{"compound": "ordered Ga0.5Al0.5N", "space_group": "Pmc21", "method": "DFT-r2SCAN", "magnetic moment [μB/atom]": 0.00}
{"compound": "Ga6Se7 (gallium selenide)", "space_group": "P21/m", "method": "DFT-r2SCAN", "magnetic moment [μB/atom]": 0.00}
{"compound": "ordered Ca7Hg0.5Zn0.5O8", "space_group": "P4/mmm", "method": "DFT-HSE06", "magnetic moment [μB/atom]": 0.00}
{"compound": "MgMoN2", "space_group": "P63/mmc", "method": "HSEsol", "magnetic moment [μB/atom]": 0.00}
{"compound": "Hf2Se (hafnium selenide)", "space_group": "Pnnm", "method": "DFT-r2SCAN", "magnetic moment [μB/atom]": 0.00}
{"compound": "LiBS3", "space_group": "Pnma", "method": "r2SCAN+rVV10", "magnetic moment [μB/atom]": 0.00}
{"compound": "BaCu4As3 (barium copper arsenide)", "space_group": "P4/mmm", "method": "DFT-r2SCAN", "magnetic moment [μB/atom]": 0.00}
{"compound": "LuZnSn intermetallic", "space_group": "P63/mmc", "method": "DFT-r2SCAN", "magnetic moment [μB/atom]": 0.00}
{"compound": "CrSi2-type HfSn2", "method": "r2SCAN+rVV10", "magnetic moment [μB/atom]": 0.00}
{"compound": "SrAg2SnS4 (strontium silver tin sulfide)", "space_group": "I222", "method": "DFT-r2SCAN", "magnetic moment [μB/atom]": 0.00}
{"compound": "LiOH", "space_group": "P4/nmm", "method": "DFT-r2SCAN", "magnetic moment [μB/atom]": 0.00}
{"compound": "K3AsSe4", "space_group": "Pnma", "method": "DFT-HSE06", "magnetic moment [μB/atom]": 0.00}
{"compound": "Ba2CaWO6 (barium calcium tungsten oxide)", "space_group": "I4/m", "method": "r2SCAN+rVV10", "magnetic moment [μB/atom]": 0.00}
{"compound": "Ce3GeTe2", "space_group": "C2/m", "method": "DFT-r2SCAN", "remark": "the magnetic order is undecided", "magnetic moment [μB/atom]": 0.19}
{"compound": "calcite-type VBO3", "space_group": "R-3c", "method": "DFT-r2SCAN", "magnetic moment [μB/atom]": 0.40, "experiment": "saturation moment per atom = 0.362 μB (single crystal, static magnetisation)"}
{"compound": "Y7Cu2Te2 (yttrium copper telluride)", "space_group": "Imm2", "method": "r2SCAN+rVV10", "remark": "the magnetic order is undecided", "magnetic moment [μB/atom]": 0.00}
{"compound": "ordered Ga0.5Al0.5Te", "space_group": "P-6m2", "method": "DFT-r2SCAN", "magnetic moment [μB/atom]": 0.00}
{"compound": "dolomite-type SrMg(CO3)2", "method": "DFT-r2SCAN", "magnetic moment [μB/atom]": 0.00}
{"compound": "BiGaTeO6", "space_group": "P-31c", "method": "DFT-r2SCAN", "magnetic moment [μB/atom]": 0.00}
{"compound": "ZrGeTe3", "space_group": "Pnma", "method": "DFT-r2SCAN", "magnetic moment [μB/atom]": 0.00}
{"compound": "Na2FeAlSi4O12", "space_group": "C2", "method": "r2SCAN+U", "magnetic moment [μB/atom]": 0.00}
{"compound": "MoNi8", "space_group": "I4/mmm", "method": "r2SCAN+rVV10", "magnetic moment [μB/atom]": 0.19}
{"compound": "CaV13O18 (calcium vanadium oxide)", "space_group": "P1", "method": "r2SCAN+U", "magnetic moment [μB/atom]": 0.00}
{"compound": "Y6RuSe5 (yttrium ruthenium selenide)", "space_group": "C2/m", "method": "DFT-HSE06", "magnetic moment [μB/atom]": 0.17}